Co2IrNb4Se12 in C2/m was studied in r2SCAN+rVV10, where its occupied Se 4p band centre relative to E_F equals -3.27 eV. Ba2NiCuN in P4/mmm was studied in DFT-r2SCAN, where its ρλ product along the least favorable axis equals 29.7 ×10⁻¹⁶ Ω m². Within r2SCAN+U, Sr4CoRe2O12 in R-3m is found to have a mean Sr Bader volume of 15.8 Å³, a mean Co Bader volume of 8.3 Å³, a mean Re Bader volume of 8.4 Å³ and a mean O Bader volume of 12.4 Å³. SrLa5F17 in Cm was studied in r2SCAN shifted to the HSE06 gap, where its zero-frequency electronic refractive index equals 1.58, its high-frequency relative permittivity equals 2.49, its n(589 nm) equals 1.59, its Δn (long-wavelength limit) equals 0.008, its double refraction for 589 nm light equals 0.008 and its Abbe number (ν_d) equals 93. Ba3Zn2Sb4 in C2/m was studied in r2SCAN+rVV10, where its density of states at the Fermi energy equals 0.10 per eV per atom. LaZn in Pnma was studied in DFT-r2SCAN, where its enthalpy of formation equals -0.30 eV per atom. Measurements on LaZn (Pm-3m) find a formation enthalpy of -59.99 kJ/mol, or -0.3109 eV/atom (powder, 298 K, solution calorimetry in liquid tin). Within DFT-r2SCAN, trinickel silicide (Ni3Si) in Pmmn is found to have a mean net atomic charge of Ni from Bader analysis of -0.14 e and a mean net atomic charge of Si from Bader analysis of 0.42 e. RbSrNpBr6 in P-31c was studied in DFT-HSE06, where its computed smallest direct gap equals 3.83 eV. YAu2Ga in P63/mmc was studied in DFT-r2SCAN, where its bulk elastic modulus equals 109 GPa. Y3Sc3CuTe2 in P-62m was studied in DFT-r2SCAN, where its CIELAB lightness equals 73, its CIELAB a* equals 2, its b* (CIELAB color) equals 8 and its chroma C* equals 8. β-sodium ferrite was studied in r2SCAN+U, where its max. atomic-sphere spin moment m_s equals 3.70 μB, its mean spin splitting ⟨ΔE_s⟩ of the filled bands (topmost 1 eV) equals 0.023 eV, its avg. spin splitting (CBM to CBM + 1 eV) equals 0.008 eV and its altermagnetic stabilisation energy, min E_other − min E_AM equals 64 meV per magnetic atom. Measurements on it find an ordered moment of 4.2 μB (β, for Fe, 290 K). Within DFT-HSE06, CaBiCuSe3 in P21/m is found to have a computed smallest direct gap of 1.70 eV, a computed E_g (with SOC) of 0.96 eV and a computed min. direct gap (incl. SOC) of 0.97 eV.